DFT results

When SiC (P3m1) is measured, the volume is 10.34 Å³/atom (diffraction). 21R-SiC was studied in MS1, where its atomic volume equals 10 A^3/atom.